First-principles data

We ran PBEsol on VSnS2Se2 in P3m1 (+2% biaxial strain in the (0001) plane) and found that its DOS within ~0.2 eV of E_F is 0.483 states/eV per atom, its spin polarization ratio near the Fermi energy is 79.30 % and its largest atomic spin magnetic moment is 1.201 Bohr magnetons.
When wurtzite ZnTe in P63mc is calculated with Stillinger-Weber (force field), the arithmetic mean of the Voigt and Reuss shear moduli is 20.11 GPa, the Hill-averaged Young's modulus is 53.35 GPa, the elastic stiffness constant C11 is 79.43 GPa, the elastic stiffness constant C12 is 38.49 GPa, the elastic stiffness constant C13 is 35.94 GPa and the elastic stiffness constant C33 is 81.79 GPa. As measured, ZnTe (F-43m) has a shear modulus of 23.5 GPa and a Young's modulus of 61.1 GPa.
When Ge2Sb2S2Te3 in Cm, #8 is calculated with GLLB-SC, the theoretical E_g^dir is 0.731 eV.
When TiSi3C4 in P3m1, #156 is calculated with LDA, the elastic stiffness constant C13 is 100.3 GPa, the elastic stiffness constant C33 is 416.5 GPa, the elastic stiffness constant C44 is 52.51 GPa, the Hill-averaged Poisson ratio is 0.293, the aggregate compressional wave velocity V_P is 9.998 km s⁻¹ and the shear sound speed (polycrystalline) is 5.409 km s⁻¹.
When θ-Al2O3 ([001]–[010] shear strain: +2.25%) is calculated with HSE06+D3(BJ), the theoretical energy gap is 6.3 eV. Measurements on unstrained Al2O3 (θ, C2/m) find a band gap of 7.4 eV.
When Cu in Fm-3m, #225 (ε_[111] = +1.6%, uniaxial) is calculated with LDA, the lattice parameter a is 3.533 Å, the density ρ is 9.576 g/cc, the mean nearest-neighbor separation is 2.481 Å, the shortest Cu–X distance (X in the first shell) is 2.481 Å, the longest Cu–neighbour distance in the first coordination sphere is 2.515 Å and the average Poisson strain is -0.445 %. Experiment gives unstrained Cu (cubic, Fm-3m) a = 3.61 Å. Experiment gives unstrained Cu (fcc, Fm-3m) a density of 8.9 g/cm³ (298 K).
When Zn4HgS3Se2 in Cm, #8 is calculated with PBEsol, the lattice parameter a is 6.782 Å, the lattice constant b is 3.915 Å, the unit cell dimension c is 16.43 Å, the density ρ is 5.506 g/cc, the mean nearest-neighbor separation is 2.371 Å and the ∠(a, c) of the conventional cell is 97.93 °.
When cubic CsPbF3 in Pm-3m (-0.5% uniaxial strain along [001]) is calculated with PBEsol, the density ρ is 5.968 g/cc, the mean nearest-neighbor separation is 2.595 Å, the shortest Pb–X distance (X in the first shell) is 2.390 Å, the longest Pb–neighbour distance in the first coordination sphere is 2.404 Å and the average Poisson strain is 0.090 %. As measured, unstrained CsPbF3 (Pm-3m) has a density of 6 g/cm³.
When wurtzite MgS in P63mc, #186 is calculated with r2SCAN+D3(BJ)-ATM (remark: without LO-TO splitting), the maximum zone-center phonon frequency (no LO-TO splitting) is 347 cm⁻¹. When MgS (Fm-3m) is measured, the highest zone-centre phonon is 240 cm⁻¹ (infrared spectroscopy).
We ran LDA on CaBaF4 in P4/mmm, #123 (+3% (001) biaxial strain, out-of-plane dimension fixed) and found that its theoretical E_g^dir is 6.247 eV.
We ran r2SCAN on SnGeSi2O8 in Immm, #71 (uniaxial strain ∥ [100]: +2%, transverse dimensions constant) and found that its electron effective mass m* is 0.31 m_0.
When NiVSi in F-43m, #216 is calculated with PBEsol (remark: without LO-TO splitting), the maximum zone-center phonon frequency (no LO-TO splitting) is 337 cm⁻¹.
When hexagonal MoP (ε_[11-20] = -3%, uniaxial) is calculated with r2SCAN, the lowest ω_opt(Γ) (< 0 if imaginary) is 409.1 cm⁻¹.
When WAsI in Pm, #6 (-4.5% isotropic strain within the (001) plane) is calculated with vdW-DF-C09, the average volume per atom is 21 Å³/atom.
When Ga2InN3 in I-4m2, #119 (-2% isotropic strain within the (001) plane) is calculated with PBEsol, the lowest ω_opt(Γ) (< 0 if imaginary) is 116.5 cm⁻¹.
When InAgCa2 in Amm2, #38 is calculated with PET-MAD-S 1.6 (machine-learned potential) (remark: without LO-TO splitting), the maximum zone-center phonon frequency (no LO-TO splitting) is 185 cm⁻¹.
We ran PBEsol on Al2CuNi2 in P3m1, #156 and found that its formation energy per atom is -0.4 eV/atom.
We ran r2SCAN on NiTeSe in P3m1, #156 and found that its DOS within ~0.2 eV of E_F is 0.436 states/eV per atom and its ⟨v_F⟩ is 5.563 10⁵ m/s.
We ran MACE-MPA-0 (machine-learned potential) on AlGaB2N4 in Cm, #8 (remark: without LO-TO splitting) and found that its maximum zone-center phonon frequency (no LO-TO splitting) is 954 cm⁻¹.
We ran optB88-vdW on L12 Ni3Fe in Pm-3m, #221 and found that its magnetization M is 1.2 Bohr magnetons per atom. As measured, Ni3Fe (Pm-3m) has a saturation moment per atom of 1.2 μB (Cu3Au type, ordered, approximate).
We ran HSEsol on CuGaCr2Se6 in R3 and found that its largest atomic spin magnetic moment is 3.076 Bohr magnetons.
When Sn2GeSiO8 in I-4, #82 (+0.8% isotropic strain within the (110) plane) is calculated with MACE-MPA-0+D3(BJ) (machine-learned potential), the elastic strain energy is 1.061 meV atom⁻¹ and the average in-plane stress (tensile positive) is 2.023 GPa.
When CuSbCl2I2 in P3m1, #156 (at p = 3 GPa) is calculated with PBE+D4, the DOS within ~0.2 eV of E_F is 0.653 states/eV per atom.
When Hf2Au in I4/mmm (+1.5% biaxial strain in the (001) plane) is calculated with PBE, the strain perpendicular to the (001) plane is -1.911 %.
When Sc2AlGaO6 in Cm (at 8 GPa) is calculated with PBEsol (remark: doubtful), the m_h* (harmonic average over directions) is 1.466 m_0.
We ran PBE0@PBE on a freestanding sheet of InTe (in-plane ε_xx = ε_yy = -1%) and found that its electron affinity (EA) is 3.4 eV.
When AuO2 in Fmmm, #69 (+3% isotropic strain within the (001) plane) is calculated with rev-vdW-DF2, the average volume per atom is 17 Å³/atom.
When Mo2S2SeTe in P3m1, #156 (-0.5% isotropic strain within the (0001) plane) is calculated with rVV10, the lowest ω_opt(Γ) (< 0 if imaginary) is 24.98 cm⁻¹.
We ran rev-vdW-DF2 on FeBiO3 in P4mm, #99 (+1% isotropic strain within the (001) plane) and found that its lattice parameter a is 3.752 Å, its unit cell dimension c is 4.686 Å, its density ρ is 7.875 g/cc, its mean nearest-neighbor separation is 1.998 Å, its shortest Fe–X distance (X in the first shell) is 1.850 Å and its longest Fe–neighbour distance in the first coordination sphere is 1.979 Å. Measurements on unstrained FeBiO3 (R3c) find a density of 8.4 g/cm³.
When AlGa3InN5 in R3m, #160 is calculated with PBE, the density ρ is 5.657 g/cc, the mean nearest-neighbor separation is 1.964 Å, the lattice parameter a is 3.261 Å, the unit cell dimension c is 40.26 Å and the average distance from the N site to its 4 nearest neighbors is 2.005 Å.
When Cu3IrW2Ti2 in I4mm, #107 is calculated with vdW-DF, the formation energy per atom is 0.0 eV/atom.
When HfPb2GeN4 in Cm, #8 (ε_[100] = +3%, uniaxial) is calculated with WC, the theoretical E_g^dir is 2.165 eV.